r2SCAN meta-GGA gives CaAlLaGa (F-43m) a ρ(300 K) of 43.7 μΩ cm.
r2SCAN meta-GGA gives Cs$_5$H$_4$F (R$\bar{3}$m, rhombohedral) a ΔE$_f$ of -0.78 eV per atom.
GGA-PBEsol gives Pb$_2$SnGeP$_4$ (I$\bar{4}$, tetragonal) a ΔE$_f$ of 0.14 eV per atom.
r2SCAN meta-GGA gives Ba$_2$ScFeO$_6$ (Fm$\bar{3}$m, cubic) (remark: not the ground state) an effective mass of electrons of 0.95 mₑ.
GGA-PBEsol gives SrCu (R$\bar{3}$m, rhombohedral) a cell volume per atom of 29.9 Å³/atom.
HSE06 hybrid DFT gives Hg$_6$S$_3$Se$_2$Te (P$\bar{4}$m2, tetragonal) a calculated band gap of 0.00 eV.
r2SCAN+D3(BJ) predicts that K$_3$RbBeP$_2$ (R3m, rhombohedral) has a min. optical phonon freq. at Γ (imag. as negative) of 53.60 cm-1, an average high-frequency dielectric constant of 4.008 and a n$_∞$ (orientational average) of 2.002.
r2SCAN meta-GGA predicts that AgCNS (Pnnm, orthorhombic) (-1.5% isotropic strain within the (001) plane) has a min. optical phonon freq. at Γ (imag. as negative) of 11.77 cm-1.
PBEsol+D3(BJ) predicts that aluminum antimonide (+1% strain applied along the [110] axis) has a cell volume per atom of 28.9 Å³/atom. In the lab, unstrained AlSb (F-43m) shows a volume of 28.86 Å³/atom (diffraction).
HSE06 hybrid DFT gives BaAuPb$_3$ (I4mm, tetragonal) (keeping the BaAuIn$_3$ lattice) (remark: without LO-TO splitting) a highest optical phonon frequency at Γ of 150 cm-1.
r2SCAN meta-GGA gives HgZn$_5$S$_4$Te$_2$ (R3, rhombohedral) a cell volume per atom of 23.4 Å³/atom.
OFR2 predicts that Nb$_5$V$_3$Au$_4$ (P1, triclinic) (remark: doubtful: it includes the strain energy of another functional's geometry) has a ΔH$_{mix}$ relative to V$_2$Au (C2/m) and Nb$_2$Au (C2/m) of 17.75 meV/atom.
WC predicts that GaAlN2 (P-4m2) (+1.6% biaxial strain in the (001) plane) has a calculated smallest direct gap of 2.721 eV.
MS1 predicts that KScTe$_2$ (R$\bar{3}$m, rhombohedral) has a hole conductivity effective mass (directional harmonic mean) of 0.335 mₑ.
MACE-MPA-0 (machine-learned potential) gives Li2BaCaSbAs (C2/m) a cell volume per atom of 25.8 Å³/atom.
PET-MAD-S 1.6 (machine-learned potential) gives Y$_2$Au$_2$Ga (Cmmm, orthorhombic) a ΔE$_f$ of -0.83 eV per atom.